Simulation summary

TiPdSi2 (Pmc21, No. 26) was studied in DFT (LDA), where its computed band gap equals 0.00 eV.
The (11-20) surface of Na2HCl (R-3m) (5.6 Å film) was studied in PET-MAD-S 1.6 (machine-learned potential), where its surface formation energy equals 0.43 J m⁻².
Within DFT (LDA), H4CdZnO4 (P2/m, No. 10) (remark: doubtful: it includes the strain energy of another functional's geometry) is found to have an enthalpy of formation of -1.30 eV/atom.
A substitutional C atom (C_Si) (site 2 of 2) in R8 Si (R-3, No. 148) (substituted fraction x = 1/32) was studied in DFT-r2SCAN, where its a-axis length equals 9.263 Å, its c-axis lattice parameter equals 5.654 Å, its mean distance between the dopant and its 4 nearest neighbours equals 2.004 Å and its per-atom volume change ΔV/V0 equals -3.552 %.
PbSbAsO6 (P312, No. 149) was studied in DFT-PBEsol, where its enthalpy of formation equals -1.39 eV/atom.
In2Al3As2P3 (Cm) was studied in HSEsol (remark: doubtful: it includes the strain energy of another functional's geometry), where its excess enthalpy over a mechanical mixture of Imm2 In2Al3P5 and Imm2 In2Al3As5 equals 3.411 meV atom⁻¹.
a (11-20)-oriented GeSiCSn surface (P3m1, No. 156) (7.5 Å thick film) was studied in DFT (LDA), where its CBM depth below vacuum equals 4.69 eV.
In2Ga3P5 (R3m, No. 160) was studied in PET-OMAD-S+D3(BJ) (machine-learned potential), where its lowest Γ-point phonon frequency excluding acoustic modes (imaginary reported as negative) equals 40.03 cm⁻¹.
Within PW91, the (100) surface of Bi2O2Se (I4/mmm) (5.8 Å film) (remark: doubtful: it includes the strain energy of another functional's geometry) is found to have a surface formation energy of 0.70 J m⁻².
Within HSE06@PBE, the (100) surface of In2AlP2Sb (Imm2) (4.2 Å film) is found to have a CBM depth below vacuum of 3.43 eV.
A vanadium substitutional on Ti in cubic SrTiO3 (12.5% V-doped) was studied in DFT-PBEsol (remark: doubtful), where its total magnetization of the cell equals 0.333 Bohr magnetons and its largest local spin magnetic moment μ_spin equals 0.217 Bohr magnetons.
Within HSE06@PBE, a free-standing 2D crystal of Bi2Te3 (R-3m, No. 166) (1L) is found to have a CBM depth below vacuum of 4.11 eV. Experimentally, Bi2Te3 (R-3m) has an electron affinity of 5.2 eV.
S substituting for Br in K4Br3Cl (Im-3m) (1 in 12) was studied in PBE+D3(BJ), where its total magnetization of the cell equals 1 Bohr magnetons and its largest local spin magnetic moment μ_spin equals 0.788 Bohr magnetons.
Within DFT-PBEsol, a neutral Zn vacancy (V_Zn) in KZnLaH6 (P3m1, No. 156) (pure-element reservoirs, 54-atom supercell) is found to have an E_f of 3.39 eV.
Within DFT-HSE06, a free-standing 2D crystal of TiSn2S3Se3 (remark: doubtful: the step to a band edge, which was taken from another method's bands, may not hold here) is found to have a CBM depth below vacuum of 5.57 eV.
Within DFT-PBEsol, an In substitutional on Si (In_Si) (site 3 of 3) in Pt4GeSi3 (Pm, No. 6) (16.7% In-doped) is found to have a D(E) averaged from about 0.4 eV below to about 0.4 eV above EF of 0.253 states/eV per atom.
Within WC, a (111)-oriented NiCu2 surface (Fm-3m, No. 225) (9.5 Å thick film) (remark: doubtful: it includes the strain energy of another functional's geometry) is found to have a surface formation energy of 1.21 J m⁻².
A free-standing 2D crystal of W2Se3Te (C2/m, No. 12) (2 monolayers) was studied in HSE06@PBE, where its ionisation energy equals 4.72 eV.
Within BLYP, a neutral native O interstitial (O_i) in Mn2ZrTiO6 (R3, No. 146) (pure-element reservoirs, 40-atom supercell) (remark: doubtful: it includes the strain energy of another functional's geometry) is found to have an E_f of 0.01 eV.
Within DFT-PBEsol, Zn5S2Se2Te (R3m) is found to have an a-axis length of 3.969 Å, a c-axis lattice parameter of 48.76 Å, a mass per unit volume of 5.067 g cm⁻³, an average distance from each atom to its closest neighbor of 2.395 Å and a minimum atomic pair distance r_min of 2.321 Å.
Within PBE+D3(BJ), TaWS2Se2 (P3m1) is found to have a D(E) averaged from about 0.4 eV below to about 0.4 eV above EF of 0.354 states/eV per atom.
Within vdW-DF, AgCuAl6 (Pmmm, No. 47) (remark: doubtful) is found to have a D(E) averaged from about 0.4 eV below to about 0.4 eV above EF of 0.301 states/eV per atom.
Ca2ScVO6 (I4/m, No. 87) was studied in DFT-PBEsol, where its average high-frequency dielectric constant equals 6.785.
Within PET-OMat-S (machine-learned potential), a neutral H interstitial (H_i) in NbSiC2 (P63mc, No. 186) (pure-element reservoirs, 32-atom supercell) is found to have an E_f of -0.22 eV.
Within PET-OMat-S (machine-learned potential), a Ga substitutional on Pt (Ga_Pt) in SrPt2 (Fd-3m, No. 227) (substituted fraction x = 1/16) is found to have a substitutional energy of 0.12 eV.
Within DFT-PBE, a (100)-oriented NiFe surface (C2/m, No. 12) (16.4 Å thick film) is found to have an electron work function of 4.88 eV.
a (001)-oriented MgGeO3 surface (C2/m, No. 12) (17.8 Å thick film) was studied in HSE06@PBE, where its ionisation energy equals 8.38 eV.
Within DFT-r2SCAN, a (11-20)-oriented SnSi5 surface (P3m1, No. 156) (hydrogen-terminated film, 7.9 Å thick) is found to have a surface formation energy with respect to the bulk and H2 molecules of 0.071 J m⁻².
a (100)-oriented Ga3P2As surface (I-4m2, No. 119) (3.9 Å thick film) was studied in DFT-PBE, where its computed band gap equals 1.82 eV.
Within vdW-DF-cx, a (110)-oriented FeCo2Ni surface (P4/mmm, No. 123) (5.2 Å thick film) is found to have a D(E) averaged from about 0.2 eV below to about 0.2 eV above EF of 1.390 states/eV per atom, a spin polarization P close to the Fermi level of -78.62 % and a largest local spin magnetic moment μ_spin of 2.845 Bohr magnetons.
a (110)-oriented ZnTe surface (6.4 Å thick film) was studied in HSE06@PBE, where its computed band gap equals 2.10 eV. Experiment gives bulk ZnTe (F-43m) a band gap of 2.39 eV (2 K).
Within PW91, a neutral Cd vacancy (V_Cd) in spinel CdGa2O4 (Fd-3m, No. 227) (28 atoms per supercell) is found to have a total magnetization of the cell of 2 Bohr magnetons and a largest local spin magnetic moment μ_spin of 0.392 Bohr magnetons.